Simulation summary

SevenNet-l3i5 (machine-learned potential) run on H3Cu2O3Br [R-3m] finished: volume = 11.4 Å3/atom
GW (G0W0 from LDA) run on cubic BN finished: calculated E_g^dir = 11.04 eV; vs experiment: BN (hexagonal (layered), P63/mmc): smallest direct gap 6.42 eV (film, 300 K, photocurrent excitation spectroscopy)
PBE run on RuCo2NiSi8 [R3m], -2% [0001] uniaxial strain finished: volume = 13.4 Å3/atom
r2SCAN run on NbSeTe, free-standing 2D crystal finished: calculated E_gap = 0.00 eV
PET-OMat-S (machine-learned potential) run on bct Sn [I4/mmm] finished: volume = 27.8 Å3/atom; vs experiment: volume 29.51 Å³/atom (diffraction)
PBEsol run on NiAl7 [C2/m], biaxially strained by -0.75% in the (001) plane finished: E_strain = 0.875 meV per atom, mean biaxial stress (tension positive) = -1.375 GPa
r2SCAN run on HfSi2GeO8 [P-1] finished: effective mass of electrons = 0.51 m0
revPBE+D3(BJ) run on Cd2MgSeTe2 [P3m1] finished: effective mass of electrons = 0.11 m0
PBEsol run on Al3GaTe4 [I422], at 6 GPa finished: lattice parameter along the a axis = 7.556 Å, lattice parameter c = 6.408 Å, ρ = 6.002 g/cm³, average nearest-neighbor distance ⟨d_NN⟩ = 2.754 Å, shortest center-to-vertex distance in the Al coordination polyhedron = 2.614 Å, largest Al–ligand distance in the first coordination shell = 3.204 Å
LDA run on vacancy-ordered double perovskite Cs2TeCl6 [Fm-3m], biaxially strained by +2% in the (001) plane finished: effective mass of electrons = 0.65 m0
r2SCAN+D3(BJ) run on LaLuSe3 [C2/m] finished: calculated E_gap = 1.26 eV
GW (G0W0 from PBEsol) run on antiperovskite Na3OCl, biaxially strained by -1% in the (111) plane finished: calculated E_gap = 4.17 eV
PBEsol run on Mg2Ni3P [R-3m] finished: average DOS within approximately ±0.2 eV of the Fermi level = 0.504 states/eV per atom
SevenNet-0 (machine-learned potential) run on SrZrNi2Ga2 [Imm2], at 0.5 gigapascals finished: volume = 18.7 Å3/atom
mBJ run on RbMgF3 [Pm-3m] finished: calculated E_gap = 10.94 eV
RPBE run on Ag2Co2AlGaO6 [Pmm2], +2.4% biaxial strain in the (001) plane (remark: not the ground state) finished: average DOS within approximately ±0.4 eV of the Fermi level = 0.451 states/eV per atom, DOS spin polarization near E_F = -92.06 %, maximum local spin moment = 2.577 μB
PBE run on FeS2 [Pnnm], in the unit cell of FeSe2 (remark: doubtful) finished: effective mass of electrons = 1.65 m0
LDA run on Ga3AlAs4 [Cm], -1.5% biaxial strain in the (010) plane finished: volume = 21.9 Å3/atom
PBE+U run on CdMnSe2 [Pm] finished: total magnetic moment per atom = 0.00 Bohr magnetons per atom
WC run on Cs2SnGeI6 [P4/m] finished: calculated E_gap = 0.24 eV; vs experiment: Cs2SnGeI6 (alloy, R3m): band gap 1.5 eV (film, optical absorption)
mBJ run on InSbSe3 [R3m], biaxially strained by -0.75% in the (0001) plane finished: effective mass of electrons = 0.21 m0
PBE+U run on Ba4Cr3O10 [I4/mmm] finished: formation energy per atom = -2.59 eV atom⁻¹
rSCAN run on ZnAl2CGe [P3m1], at 4 gigapascals finished: average DOS within approximately ±0.2 eV of the Fermi level = 0.365 states/eV per atom
PBE+U run on KBiV2O7 [Pmc2_1] finished: maximum local spin moment = 0.000 μB
LDA run on spinel Co2SiO4 finished: average DOS within approximately ±0.4 eV of the Fermi level = 0.574 states/eV per atom, DOS spin polarization near E_F = -99.08 %, maximum local spin moment = 2.520 μB; vs experiment: Co2SiO4 (Pnma): ordered moment 3.35 μB (single crystal, for Co, 2.5 K, Co2 (4c) site, neutron diffraction)
HSE06@PBE run on CsPbI3 [Pm-3m], in the unit cell of CsPbBr3 finished: calculated E_gap = 1.23 eV
PBEsol run on PbCdS2O6 [Pm], +3% uniaxial strain along [001] finished: volume = 13.6 Å3/atom
GLLB-SC run on Zr2HfGeO8 [Cm] (remark: doubtful) finished: harmonic mean of the directional hole effective masses = 5.566 m0
PBE run on Ge2SiN4 [P2_1/m], biaxially strained by +3% in the (001) plane finished: lattice parameter along the a axis = 8.176 Å, unit-cell parameter b = 3.136 Å, lattice parameter c = 7.898 Å, ρ = 4.382 g/cm³, average nearest-neighbor distance ⟨d_NN⟩ = 1.805 Å, shortest center-to-vertex distance in the Ge coordination polyhedron = 1.858 Å
PBE+D3(BJ) run on W3SnS6Se2 [Pm], biaxially strained by +2% in the (001) plane finished: calculated E_gap = 0.00 eV
r2SCAN run on ordered WSe1.25Te0.75 [P3m1] (remark: doubtful: it includes the strain energy of another functional's geometry) finished: formation energy per atom = -0.14 eV atom⁻¹
PBEsol run on ordered Sn0.2Si0.8C [Imm2] finished: wavenumber of the lowest-lying optical phonon at the Brillouin zone centre (negative if imaginary) = 150.6 cm^-1